formula & space group & case & method & remark & refraction index & Δn & measured \\
\hline
indium(I) bromide & Cmcm, no. 63 & - & BLYP & it relaxed far from the starting structure; of the electrons alone, at long wavelengths & 1.67 & 0.458 & - \\
rutile tin dioxide & - & - & DFT-LDA & of the electrons alone, at long wavelengths & 2.13 & 0.0783 & refractive index 2.006 (rutile), size of the birefringence 0.096 (cassiterite, at 589 nm, mean value, natural mineral) \\
triphylite (lithium iron phosphate) & - & at the r2SCAN-D3 optimized geometry & HSE06 hybrid DFT & on the structure from r²SCAN+D3, of the electrons alone, at long wavelengths & 1.71 & 0.0173 & refractive index 1.695 (triphylite, at 589 nm, middle principal value), size of the birefringence 0.008 (triphylite) \\
Ba$_{2}$ZnSi$_{2}$O$_{7}$ & C2/c, no. 15 & - & BLYP & of the electrons alone, at long wavelengths & 1.75 & 0.0248 & - \\
Li$_{2}$SO$_{4}$·H$_{2}$O & P2$_{1}$, no. 4 & - & revPBE & of the electrons alone, at long wavelengths & 1.47 & 0.0277 & refractive index 1.4926 (single crystal, at 365 nm, middle principal value, 298 K), size of the birefringence 0.024 (single crystal, at 1064 nm) \\
dolomite calcium magnesium carbonate & R$\bar{3}$, no. 148 & - & HSEsol & of the electrons alone, at long wavelengths & 1.62 & 0.164 & refractive index 1.6 (dolomite, powder, at 589 nm, average over orientations), size of the birefringence 0.179 (dolomite, at 589 nm, uniaxial negative) \\
BaTm$_{2}$CuO$_{5}$ & Pnma, no. 62 & - & revPBE & of the electrons alone, at long wavelengths & 2.49 & 0.510 & - \\
Bi$_{4}$O$_{3}$(BO$_{3}$)$_{2}$ & P2$_{1}$/c, no. 14 & at the r2SCAN+rVV10 geometry & r2SCAN meta-GGA & of the electrons alone, at long wavelengths & 2.25 & 0.0391 & - \\
calcium gallate & Pna2$_{1}$, no. 33 & - & B3LYP & of the electrons alone, at long wavelengths & 1.76 & 0.0410 & CaGa2O4 (phase not stated): refractive index 1.778 (at 589 nm, greatest principal value) \\
weissbergite (thallium antimony sulfide) & P$\bar{1}$, no. 2 & - & BLYP & of the electrons alone, at long wavelengths & 2.57 & 0.988 & - \\
malayaite (CaSnSiO$_{5}$) & - & - & PBE0 & of the electrons alone, at long wavelengths & 1.76 & 0.0446 & refractive index 1.784 (malayaite, at 589 nm, single value given for biaxial mineral) \\
CsCl-type CsBr & Pm-3m & - & RPBE & of the electrons alone, at long wavelengths & 1.63 & 0.000 & refractive index 1.66 (mid-IR optics) \\
Be$_{3}$Al$_{2}$Si$_{6}$O$_{18}$ beryl & - & - & PBE0 & of the electrons alone, at long wavelengths & 1.55 & 0.00287 & refractive index 1.57 (beryl, mean of principal indices), size of the birefringence 0.006 (beryl, single crystal, at 589 nm) \\
Sr$_{2}$InNbO$_{6}$ & P2$_{1}$/c, no. 14 & - & PBE+D3 & of the electrons alone, at long wavelengths & 2.17 & 0.0109 & - \\
rock-salt lithium chloride & Fm$\bar{3}$m, no. 225 & - & BLYP & of the electrons alone, at long wavelengths & 1.68 & 0.000 & refractive index 1.662 (at 589 nm, 298 K) \\
potassium tantalate & Pm$\bar{3}$m, no. 221 & - & B3LYP & of the electrons alone, at long wavelengths & 2.14 & 0.000 & refractive index 2.152 (single crystal, refractive index at 1539 nm) \\
orthorhombic bismuth tantalate & - & - & revPBE+D3 & of the electrons alone, at long wavelengths & 2.42 & 0.0955 & - \\
rutile ZnF2 & P42/mnm & - & DFT (PBE) & of the electrons alone, at long wavelengths & 1.60 & 0.0354 & refractive index 1.497 (rutile, single crystal) \\
nickel orthoborate kotoite & - & crystal structure from r2SCAN with D4 dispersion & HSE06 hybrid DFT & on the structure from r²SCAN+D4, of the electrons alone, at long wavelengths & 1.90 & 0.0608 & - \\
tetragonal potassium azide & - & - & DFT-LDA & of the electrons alone, at long wavelengths & 1.66 & 0.252 & size of the birefringence 0.14 (at 589 nm, approximate value) \\
barium magnesium niobate & P$\bar{3}$m1, no. 164 & crystal structure from r2SCAN with D4 dispersion & r2SCAN meta-GGA & of the electrons alone, at long wavelengths & 2.12 & 0.0326 & - \\
scheelite-type europium(II) tungstate & - & - & HSE06+D3 & D3 may have made this false; of the electrons alone, at long wavelengths & 1.98 & 0.0197 & - \\
α-bismuth triborate & C2, no. 5 & - & DFT (PBEsol) & of the electrons alone, at long wavelengths & 1.87 & 0.195 & refractive index 1.917 (single crystal, at 1064 nm, greatest principal value, 298 K) \\
lanthanum magnesium titanate & P2$_{1}$/c, no. 14 & - & r2SCANh & of the electrons alone, at long wavelengths & 2.13 & 0.0315 & - \\